{"formula": "In2GaAlN4", "sg": "P3m1", "xc": "PBEsol", "volume [Å³/atom]": 13.2}
{"formula": "MnP-type NiSi", "sg": "Pnma, no. 62", "xc": "WC", "volume [Å³/atom]": 11.9, "measured": "volume 12.09 Å³/atom (diffraction)"}
{"formula": "TiMoS2Te2", "sg": "P-6m2, no. 187", "case": "(0001) in-plane biaxial strain of +0.75%", "xc": "LDA", "volume [Å³/atom]": 20.9}
{"formula": "mercury gallium telluride (HgGa2Te4)", "sg": "I-4, no. 82", "xc": "PBE", "volume [Å³/atom]": 33.7}
{"formula": "indium oxide (In2O3)", "sg": "R3m, no. 160", "xc": "PBEsol", "volume [Å³/atom]": 13.5, "measured": "In2O3 (R-3c): volume 12.61 Å³/atom (diffraction)"}
{"formula": "indium gallium aluminum oxide (InGa2AlO6)", "sg": "Cm, no. 8", "case": "at p = 3 GPa", "xc": "RPBE", "volume [Å³/atom]": 11.6}
{"formula": "TiRuIrAl intermetallic", "sg": "P4mm, no. 99", "case": "uniaxially strained by -1.5% along [001]", "xc": "PBE", "volume [Å³/atom]": 14.1}
{"formula": "gallium bismuth phosphide (Ga4Bi3P)", "sg": "P-43m, no. 215", "xc": "CHGNet 0.3.0 (machine-learned potential)", "volume [Å³/atom]": 29.3}